Computed values

compound	space group	case	method	remark	result	experiment
Li3PbGaTe4	No. 215	-	PW91	doubtful	electron band mass 0.27 m0	-
AlScGaN3	I4mm	-	PET-OMAD-S (machine-learned potential)	-	bulk modulus K 213 GPa	-
AlBSb2	No. 160	+0.75% equibiaxial strain in (0001)	PBEsol	-	volume per atom 23.7 Å^3/atom	-
ordered Mg0.5Cd0.5SnO3	No. 146	-	HSE06@PBE	-	computed smallest direct gap 3.433 eV	-
MnCo	P-6m2	-	PBE	-	near-Fermi-level density of states (DOS, window half-width ≈ 0.2 eV) 1.274 states/eV per atom; average Fermi velocity 3.221 10⁵ m/s	-
AuCu2Pt	No. 216	-	r2SCAN+rVV10	-	near-Fermi-level density of states (DOS, window half-width ≈ 0.2 eV) 0.332 states/eV per atom; average Fermi velocity 7.907 10⁵ m/s	-
TiNbN2	No. 123	-1.6% equibiaxial strain in (001)	PET-OMAD-S (machine-learned potential)	-	strain energy E_s 10.55 meV atom⁻¹; mean in-plane stress σ_∥ (positive = tensile) -11.03 GPa	-
TiGe2O6	C2	-3% uniaxial strain along [001]	rigid-ion Morse (force field)	-	uniaxial stress σ (positive in tension) -0.950 GPa	-
CuAlTi2O6	No. 146	+1.2% equibiaxial strain in (0001)	r²SCAN	doubtful	static relative permittivity 28.0	-
HfV	No. 221	-	WC	not the ground state	near-Fermi-level density of states (DOS, window half-width ≈ 0.2 eV) 1.471 states/eV per atom; average Fermi velocity 3.015 10⁵ m/s; electron spin polarization in an energy window around E_F -26.70 %; maximum local spin moment 1.560 μ_B	-
AlBNSb	No. 187	lattice fixed to that of AlBNAs	LDA	doubtful	c11 527.3 GPa; c12 321.8 GPa; c13 24.96 GPa; c33 33.84 GPa; c44 -5.41 GPa	-
rock-salt GeTe	-	-	LDA	-	isotropic shear modulus μ (Hill approximation) 48.81 GPa; Hill-averaged Young's modulus 114.3 GPa; c11 176.8 GPa; c12 -1.42 GPa; c44 31.86 GPa	GeTe (R3m): shear modulus = 20 GPa (resonant ultrasound spectroscopy at room temperature), Young's modulus = 50.9 GPa (resonant ultrasound spectroscopy at room temperature)
ordered Ga0.5Al0.5As	No. 216	-	PBEsol	doubtful: it includes the strain energy of another functional's geometry	energy relative to the ordered R3m structure 0.017 meV atom⁻¹	-
ZrAuPb2	No. 129	-	PET-MAD-S 1.6 (machine-learned potential)	-	volume per atom 23.7 Å^3/atom	-
CoCu5Sn6	P-3m1	+2% uniaxial strain along [1-100]	PBEsol	-	computed bandgap energy 0.00 eV	-
Zn3PbO4	No. 160	-	LDA	-	electron band mass 0.18 m0	-
MoSi	No. 198	+2.4% equibiaxial strain in (110)	PBE	-	volume per atom 15.0 Å^3/atom	-
Mg14CuCoO16	P4/mmm	-	LDA	-	net magnetization 0.01 Bohr magnetons per atom	-
ordered Si1.5Ge0.5C	No. 8	-0.8% equibiaxial strain in (001)	PBEsol	-	maximum first-shell bond length around carbon 2.109 Å; relative change in the (001) interplanar spacing 0.571 %	-
zinc-blende AgI	-	-	HSE06@PBE	-	computed smallest direct gap 2.427 eV	band gap = 2.8 eV (zincblende)
ordered Si0.25Ge0.75O2	No. 71	-2% equibiaxial strain in (001)	GLLB-SC	-	computed smallest direct gap 4.481 eV	-
Ga3SbN4	No. 38	-	PBEsol	-	near-Fermi-level density of states (DOS, window half-width ≈ 0.2 eV) 0.229 states/eV per atom	-
Tl2ZnTiS4	No. 12	-	PET-MAD-S 1.6 (machine-learned potential)	without LO-TO splitting	highest-frequency Γ mode without LO–TO splitting 318 cm-1	-
GaSb	-	ultrathin sheet	PET-MAD-S 1.6 (machine-learned potential)	-	lowest zone-center optical phonon frequency (negative if imaginary) 39.94 cm-1	-
SnZrO3	No. 221	under an applied pressure of 5 GPa	PBEsol	without LO-TO splitting	highest-frequency Γ mode without LO–TO splitting 598 cm-1	-
SnPbSSe	-	ultrathin sheet	PW91	doubtful	electron affinity χ 3.37 eV	-
ScBN2	No. 166	-	LDA	-	computed bandgap energy 0.00 eV	-
half-Heusler NiTiSb	-	-	AM05	-	volume per atom 16.8 Å^3/atom	volume = 16.87 Å³/atom (diffraction)
EuGeN2	No. 156	lattice fixed to that of EuSiN2	PBEsol	-	net magnetization 1.72 Bohr magnetons per atom	-
SnGe2	No. 12	+3% equibiaxial strain in (001)	PBEsol	-	near-Fermi-level density of states (DOS, window half-width ≈ 0.2 eV) 0.074 states/eV per atom; strain energy E_s 14.68 meV atom⁻¹; mean in-plane stress σ_∥ (positive = tensile) 2.887 GPa	-
ZrO2	Pca21	+1.6% uniaxial strain along [001]	PBE	-	maximum first-shell bond length around zirconium 2.309 Å; mean strain normal to the load axis -0.364 %	-
Pb3Si5	No. 25	under uniaxial strain of +0.5% in the [100] direction	r²SCAN	-	volume per atom 26.9 Å^3/atom	-